DFT results

According to AM05, CsCl-type LaAg (Pm-3m) has a mean atomic volume of 27 A^3/atom. In experiments on it, the volume is 26.58 Å³/atom (diffraction).
At the r²SCAN level, beta-tungsten oxide (W10O29) shows a ΔH_f of -2.3 eV per atom. When W10O29 (P2/m) is measured, the formation enthalpy is -16200 kJ/mol for W20O58, or -2.15 eV/atom (monoclinic).
At the HSE level, green phase BaSm2CuO5 (on the r2SCAN structure) (remark: on the structure from r²SCAN) shows an optical dielectric constant of 4.31.
According to r²SCAN, scheelite-type LiLuF4 has an E_coh of 5.58 eV per atom.
At the PBE+D3 level, layered LiCoO2 (R-3m) shows a mean atomic volume of 8 A^3/atom. In experiments on LiCoO2 (R-3m), the volume is 8.04 Å³/atom (298 K, diffraction).
At the PET-OMat (a learned potential that was trained on PBE), at its own relaxed structure and not DFT's level, LuAg2 (I4/mmm) shows a ΔH_f of -0.3 eV per atom.
According to revTPSS, Ca2CuO3 (Immm) has a spin contribution to the Cu magnetic moment of 0.35 μB. As measured, it has an ordered moment of 0.09 μB (quasi one-dimensional corner-sharing Cu-O chain structure, single crystal, for Cu, zero-field muon spin relaxation).
According to r²SCAN0, PbHfO3 (Pbam) has a calculated smallest direct band-gap energy E_g,dir of 4.92 eV. When PbHfO3 (Pbam) is measured, the band gap is 3.4 eV (perovskite, optical measurement).
At the r²SCAN level, akimotoite (MgSiO3) (R-3) shows a lattice parameter along the a axis of 4.729 angstrom and a cell parameter along the c axis of 13.536 angstrom. Experimentally, MgSiO3 (R-3) has a = 4.728, c = 13.559 Å (ilmenite type).
At the HSE06, corrected for spin-orbit coupling level, Tl2Hg3S4 (C2/c) shows a calculated band gap of 2.5 eV. In experiments on it, the optical gap is 2.05 eV (at an unstated temperature).
At the HSEsol level, MnSiO3 (P21/c) shows a calculated band gap of 4.1 eV.
According to r²SCAN, Fe7C3 (Pnma) has an effective isotropic shear modulus μ of 89.9 GPa, an isotropic Young's modulus of 240 GPa, an orientation-averaged Poisson's ratio of 0.336, an elastic tensor component C11 of 363 GPa, an elastic tensor component C12 of 173 GPa and an elastic tensor component C13 of 174 GPa.
At the r²SCAN level, WB4 (P6_3/mmc) shows a lattice parameter along the a axis of 2.950 angstrom and a cell parameter along the c axis of 10.952 angstrom.
At the vdW-DF3-opt2 level, In4Se3 (Pnnm) shows a lattice parameter along the a axis of 12.388 angstrom, a b of 15.262 angstrom and a cell parameter along the c axis of 4.142 angstrom. In the lab, In4Se3 (Pnnm) shows a = 15.287, b = 12.306, c = 4.08 Å (powder X-ray diffraction, on the paper's own axes).
At the vdW-DF3-opt2 level, Si2ON2 (Cmc21) shows a bulk modulus of 114 GPa.
At the r²SCAN+D4 level, kesterite-type Cu2ZnGeSe4 shows a mean atomic volume of 22 A^3/atom. As measured, Cu2ZnGeSe4 (I-42m) has a volume of 21.73 Å³/atom (diffraction).